Pd1 Rh3 Sb4 Sr2 (P4̄m2)
functional: r2SCAN meta-GGA
density: 7.98 g/cc

Zr2PtGa8 (P4/mmm)
functional: r2SCAN meta-GGA
remark: metallic, and in good metals electrons carry most of the heat
K/μ: 2.62
longitudinal elastic wave velocity (v_l): 4.51 km/s
transverse elastic wave velocity v_t: 2.27 km/s
average sound velocity: 2.54 km/s
Debye temperature (Θ_D): 293 K
amorphous limit of the lattice thermal conductivity: 0.75 W/(m·K)

Nb1 O5 V1 (P4/nmm)
functional: r²SCAN shifted to the HSE06 gap
direct absorption edge (α = 1 μm⁻¹): 3.94 eV
calculated energy difference ΔE (absorption onset minus band gap): 0.86 eV
direct absorption edge (α = 10 μm⁻¹): 4.53 eV
optical absorption coefficient for vertical transitions at a wavelength of 589 nm: 0.00 per μm
ideal solar conversion efficiency of a 0.5 micron thick PV cell without phonon-assisted absorption: 1.2 %

LaNi2 (I41/amd)
functional: r2SCAN meta-GGA
real part of the relative permittivity at 633 nm: 3.1
imaginary relative permittivity (2nk) at 633 nm: 29

Ag3 Mg2 Zn3 (Pmmm)
functional: r2SCAN meta-GGA
remark: metallic, and in good metals electrons carry most of the heat
K/μ: 2.95
longitudinal elastic wave velocity (v_l): 4.05 km/s
transverse elastic wave velocity v_t: 1.96 km/s
average sound velocity: 2.20 km/s
Debye temperature (Θ_D): 258 K
amorphous limit of the lattice thermal conductivity: 0.69 W/(m·K)

Na2Co(SeO4)2·2H2O (P-1)
functional: r²SCAN+U
B_0: 48 GPa

C₁₅H₆F₃NO₆S (P1̄)
functional: r²SCAN+rVV10
occupation n_2p per C atom: 2.5
mean energy of the filled carbon 2p states measured from the valence band edge: -5.40 eV
occupation n_1s per H atom: 0.6
mean energy of the filled hydrogen 1s states measured from the valence band edge: -6.21 eV
occupation n_2p per O atom: 4.5
mean energy of the filled oxygen 2p states measured from the valence band edge: -4.83 eV

Ba2 Ce1 O6 U1 (C2/m)
functional: r²SCAN+U
electron effective mass m*: 2.50 m₀

Au2 Br6 Np1 (C2/c)
functional: r²SCAN+rVV10
net magnetization: 0.12 T

B2 Ba2 Co1 O6 (C2/m)
functional: HSE06 hybrid DFT
calculated smallest direct band-gap energy E_g,dir: 4.71 eV

Br2 C1 Sc2 (P3̄m1)
functional: r²SCAN+rVV10
splitting of the top two valence bands: 0.00 eV

In1 La1 (P4/mmm)
functional: r2SCAN meta-GGA
real part of the relative permittivity at 633 nm: -4.0
imaginary relative permittivity (2nk) at 633 nm: 24

Pd1 S6 Zr3 (R3̄)
functional: r2SCAN meta-GGA
CIE 1976 lightness: 60
color coordinate a*: -3
color parameter b*: -3
metric chroma C*_ab: 4

Li6 Mn1 S4 (P4₂/nmc)
functional: r2SCAN meta-GGA
in-plane (ab) hole effective mass: 5.7 m₀
effective mass of holes in the c direction: 9.7 m₀

Fe2 O5 Sr3 (Cmmm)
functional: HSE06 hybrid DFT
largest absolute integrated magnetization in any Fe atomic sphere: 3.41 μ_B
experiment: Fe2 O5 Sr3 (Immm): ordered moment = 2.76 μB (for Fe, 1.4 K, neutron powder diffraction)

Sr3IrIn (Pmmn)
functional: r2SCAN meta-GGA
electronic density of states N(E_F) with SO coupling: 0.78 per eV per atom